* Ba<sub>2</sub>F<sub>2</sub>S (space group P-3m1, no. 164): AM05 theoretical minimum direct band gap 3.577 eV
* MgZnO2 (space group P63mc), at 9 GPa: DFT (PBEsol) theoretical bandgap energy 1.77 eV [lab value: MgZnO2 (alloy, P63mc): band gap = 4.5 eV (film)]